Computed values

vdW-DF3-opt1 predicts that Sc6Au5Ga in No. 65 has a density of states within about 0.4 eV of the Fermi energy of 0.795 states/eV per atom. v2-sregTM gives YFe2Ge2 in No. 139 a density of states within about 0.4 eV of the Fermi energy of 0.706 states/eV per atom, a spin polarization ratio near the Fermi energy of -39.13 % and a largest local spin magnetic moment μ_spin of 0.888 Bohr magnetons. r2SCAN+SOC gives a neutral gallium-site vacancy (VGa) (site 2 of 2) in ordered Mg0.5Zn0.5Rh2Ga in No. 123 (supercell of 32 atoms) a density of states within about 0.4 eV of the Fermi energy of 0.440 states/eV per atom. r2SCAN+D3(BJ) gives Nb9BiS17 in No. 160 a density of states within about 0.4 eV of the Fermi energy of 0.459 states/eV per atom. HSEsol predicts that Nb4W3C3N4 in P3m1 has a density of states within about 0.4 eV of the Fermi energy of 0.147 states/eV per atom. DFT-LDA gives HfZrTi6Mn4 in I4/mmm a density of states within about 0.4 eV of the Fermi energy of 1.255 states/eV per atom. r2SCAN meta-GGA gives S substituting for P in SrYPt2P2 in P-3m1 (1 in 8) a density of states within about 0.4 eV of the Fermi energy of 0.244 states/eV per atom. DFT (PBEsol) gives a neutral indium-on-scandium antisite defect (InSc) (site 3 of 3) in Sc5ZrIn4 in No. 123 (supercell of 40 atoms) a density of states within about 0.4 eV of the Fermi energy of 0.832 states/eV per atom. r2SCAN meta-GGA gives a neutral aluminum-site vacancy (VAl) in Ti4AlC2S in No. 187 (supercell of 32 atoms) a density of states within about 0.4 eV of the Fermi energy of 0.418 states/eV per atom. DFT (PBEsol) predicts that magnesium on the zinc site (MgZn) in CaZn2GaAl in No. 119 (1-in-10 replacement) has a density of states within about 0.4 eV of the Fermi energy of 0.349 states/eV per atom. DFT-LDA predicts that zinc on the palladium site (ZnPd) in PdCu5 in No. 65 (16.7% Zn substitution) has a density of states within about 0.4 eV of the Fermi energy of 0.306 states/eV per atom. r2SCAN meta-GGA gives AgAl7 in P4/mmm (remark: doubtful) a density of states within about 0.4 eV of the Fermi energy of 0.341 states/eV per atom. HSE06 hybrid DFT predicts that gallium on the indium site (GaIn) in L12 UIn3 (1-in-24 replacement) has a density of states within about 0.4 eV of the Fermi energy of 0.331 states/eV per atom and a net spin magnetization integrated over the cell of 0.000 Bohr magnetons. rMS-RPBEl predicts that nitrogen on the boron site (NB) in Ta5GaB2 in No. 69 (1-in-8 replacement) has a density of states within about 0.4 eV of the Fermi energy of 0.419 states/eV per atom. HSEsol predicts that LaCo2GeN in No. 63 has a density of states within about 0.4 eV of the Fermi energy of 0.275 states/eV per atom, a spin polarization ratio near the Fermi energy of 1.74 % and a largest local spin magnetic moment μ_spin of 1.870 Bohr magnetons. r2SCAN+rVV10 predicts that antimony on the aluminum site (SbAl) in B2 RhAl in No. 221 (1-in-16 replacement) has a density of states within about 0.4 eV of the Fermi energy of 0.451 states/eV per atom. r2SCAN meta-GGA gives Ca4Ir in I41/amd a density of states within about 0.4 eV of the Fermi energy of 0.562 states/eV per atom. optPBE-vdW predicts that Ta3RhCo8 in P2/m has a density of states within about 0.4 eV of the Fermi energy of 1.006 states/eV per atom. HISS predicts that zinc on the gallium site (ZnGa) (9-fold site) in YPd6Ga4 in No. 187 (1-in-12 replacement) has a density of states within about 0.4 eV of the Fermi energy of 0.317 states/eV per atom. OFR2 predicts that a neutral hydrogen interstitial (H(i)) in TaPtSSe3 in No. 156 (supercell of 24 atoms) has a density of states within about 0.4 eV of the Fermi energy of 0.335 states/eV per atom. r2SCAN meta-GGA gives NbCo in No. 194 a density of states within about 0.4 eV of the Fermi energy of 1.127 states/eV per atom. r2SCAN+SOC gives lead on the aluminum site (PbAl) (site 2 of 2) in Zr8Al4CN3 in No. 164 (1-in-12 replacement) a density of states within about 0.4 eV of the Fermi energy of 0.365 states/eV per atom. GFN1-xTB (tight binding) gives NbSi4C5 in I-4m2 a density of states within about 0.4 eV of the Fermi energy of 0.345 states/eV per atom. As measured, CeRuSiH (P4/nmm) has an ordered moment of 1.68 μB (for Ce, 1.5 K, neutron powder diffraction). DFT (PBEsol) predicts that CeRuSiH in P4/nmm has a density of states within about 0.4 eV of the Fermi energy of 1.736 states/eV per atom, a spin polarization ratio near the Fermi energy of 30.93 % and a largest local spin magnetic moment μ_spin of 0.331 Bohr magnetons.